When NaMgScCl6 [P-31c] is calculated with r²SCAN+rVV10 shifted to the HSE06 gap, the ordinary refractive index at 589 nm is 1.77 and the refractive index along the c axis at 589 nm is 1.75. When MgCo2Ge2 [I4/mmm] is calculated with DFT (r2SCAN), the shortest Co–Ge distance is 2.29 Å and the shortest Mg–Ge distance is 2.99 Å. When Sc2Cu2Sn [P4/mbm] is calculated with DFT (r2SCAN), the R at λ = 450 nm is 50 %, the R at λ = 550 nm is 52 %, the R at λ = 633 nm is 54 % and the R at λ = 650 nm is 55 %. We ran DFT (r2SCAN) on Sc2ZrCu3 [Cmmm] and found that its magnetization M is 0.00 Bohr magnetons per atom. In the lab, Na2ZnGe2Se6 (tetragonal) shows a band gap of 2.36 eV. We ran hybrid DFT (HSE06) on Na2ZnGe2Se6 [I4/mcm] and found that its calculated direct band gap is 2.38 eV and its calculated fundamental gap including spin–orbit effects is 2.21 eV. When RbUTaS6 [P312] is calculated with r²SCAN+rVV10, the Rb 4p PDOS per atom integrated over occupied states is 6.0, the barycentre of the filled part of the Rb 4p band referenced to the valence band edge E_v is -9.75 eV, the U 6d PDOS per atom integrated over occupied states is 2.9, the U 5f PDOS per atom integrated over occupied states is 2.8, the barycentre of the filled part of the U 5f band referenced to the valence band edge E_v is -1.02 eV and the Ta 5d PDOS per atom integrated over occupied states is 3.5. When Y5AlBi2 [Pnma] is calculated with r²SCAN+rVV10, the shortest Y–Al distance is 2.95 Å and the shortest Y–Bi distance is 3.19 Å. When Zr3Rh [P4/mmm] is calculated with DFT (r2SCAN), the absorptive part of the interband relative permittivity at 3 eV is 13 and the absorptive part of the interband relative permittivity at 5 eV is 9.5. Measurements on K3ErSi2O7 (P63/mcm) find a volume of 15.31 Å³/atom (diffraction). When K3ErSi2O7 [P6_3/mcm] is calculated with DFT (r2SCAN), the atomic volume is 15.2 A^3/atom. We ran r²SCAN+rVV10 shifted to the HSE06 gap on MgInAlSe4 [I-4] and found that its long-wavelength limit of the optical refractive index n_∞ is 2.35, its high-frequency dielectric constant is 5.51, its 589 nm refractive index is 2.49, its long-wavelength birefringence is 0.010, its Δn at 589 nm is 0.020 and its reciprocal dispersive power is 11. We ran r²SCAN+U shifted to the HSE06 gap on Fe2V2O7 [C2/m] and found that its long-wavelength limit of the optical refractive index n_∞ is 2.39, its high-frequency dielectric constant is 5.70, its 589 nm refractive index is 2.44, its long-wavelength birefringence is 0.153, its Δn at 589 nm is 0.217 and its direct absorption onset at α = 1 μm⁻¹ is 1.49 eV. We ran hybrid DFT (HSE06) on Co3Cr3Sb2O16 [P1] and found that its calculated direct band gap is 2.19 eV and its calculated fundamental gap including spin–orbit effects is 2.08 eV.